Simulation summary

Crystal  Space group  System  Theory  Remark  Result  expt.
In₂NCl  -  two-dimensional (2D) nanosheet  GLLB-SC  -  calculated energy gap 1.69 eV  -
ZnSnO₂  #99  -  DFT (LDA)  doubtful  hole effective mass (harmonic mean over directions) 0.959 m_e  -
PbCdS₂  #166  lattice fixed to that of PbZnS₂  PET-MAD-S 1.6 (machine-learned potential)  -  stiffness matrix element C44 47.74 GPa; νH 0.344; polycrystalline longitudinal sound velocity 4.392 km/s; transverse sound velocity vt of the polycrystalline aggregate 2.142 km/s; θD from the mean sound velocity 259.8 K  -
InGaN₂  #8  -3% axial strain in the [001] direction  DFT (PBEsol)  -  longest N bond length in the first coordination shell 2.183 Å; mean lateral strain ε_lat 0.787 %  -
Sn₃Se₄Te₂  #164  (0001) biaxial strain, ε = -1%  PBE+D3(BJ)  -  lattice strain Δd/d0 of the (0001) planes 1.165 %  -
Cd3STe2  I-4m2  -  Stillinger-Weber (force field)  -  average volume per atom 30.7 Å³ per atom  -
TaNbSi₄  #3  -  DFT (PBEsol)  -  average volume per atom 14.3 Å³ per atom  -
ZrPt₂Se₆  #164  -1% axial strain in the [11̄00] direction  PBE+D3(BJ)  -  average volume per atom 21.3 Å³ per atom  -
HfSnS₂Se₂  #156  (0001) biaxial strain, ε = -3%  HSE06@PBE  -  calculated minimum direct band gap 1.851 eV  -
InGa₅P₆  #8  sheared by +3.6% between the [100] and [001] axes  GFN1-xTB (tight binding)  -  strain-induced change in total energy 2.888 meV/atom; shear stress component 1.121 GPa  -
MnFePtNi5  Pmmm  -  SevenNet-0 (machine-learned potential)  -  Voigt–Reuss–Hill shear modulus 59.28 GPa; E_VRH 158.3 GPa  -
TlGaPAs  Pmm2  -0.75% biaxial strain in the (001) plane  MACE-MPA-0 (machine-learned potential)  without LO-TO splitting  highest phonon wavenumber at q = 0 (without LO–TO splitting) 289 cm^-1  -
PtFeCo  #107  -  MACE-MPA-0 (machine-learned potential)  doubtful: it relaxed to a cell whose proportions differ from the given one's by over 8%  ΔEf -0.09 eV/atom  -
D022 VNi3  I4/mmm  +1% uniaxial strain along [001]  PET-OMat-S (machine-learned potential)  -  average volume per atom 11.2 Å³ per atom  unstrained VNi3 (I4/mmm): volume 11.14 Å³/atom (diffraction)
CuSbCl₂I₂  #156  under 1 GPa pressure  r²SCAN+D4  -  calculated energy gap 0.00 eV  -
Mn₃Fe₃Ga₂  #12  +2.4% biaxial (010) strain at constant perpendicular cell length  PET-OMat-S (machine-learned potential)  -  strain-induced change in total energy 11.46 meV/atom; average in-plane stress (tensile positive) 5.867 GPa  -
wurtzite gallium antimonide  -  (0001) biaxial strain, ε = -0.5%  DFT (r2SCAN)  -  calculated minimum direct band gap 0.523 eV  GaSb (P63mc): band gap 0.84 eV (nanostructure, monochromated valence EELS onset)
ZrTiSi₂  #11  (010) biaxial strain, ε = +1%  MACE-MPA-0 (machine-learned potential)  -  strain-induced change in total energy 2.802 meV/atom; average in-plane stress (tensile positive) 2.723 GPa  -
Fe2Pt3Ni3  P-4m2  -3% biaxial strain in the (001) plane  DFT (PBE)  -  density of states within about 0.2 eV of the Fermi energy 0.809 states/eV per atom; spin polarization P close to the Fermi level -53.55 %; maximum spin magnetic moment on a single atom 3.103 Bohr magnetons  -
In₆PtGe₂O₉  #225  (001) biaxial strain, ε = +1.5%  DFT (PBE)  -  calculated minimum direct band gap 1.477 eV  -
GeSb₂Se₄  #119  -  RPBE  doubtful: it includes the strain energy of another functional's geometry  ΔEf -0.09 eV/atom  -
Cr3Fe3Ge2  Amm2  -  DFT (PBEsol)  -  total magnetic moment per atom 0.78 μ_B/atom  -
Hg₃S₂Se  #164  lattice fixed to that of Pb₃S₂Se  DFT (PBEsol)  -  density of states within about 0.2 eV of the Fermi energy 0.556 states/eV per atom  -
Ga5InSb6  P3m1  -  DFT (PBEsol)  -  ΔEf -0.10 eV/atom  -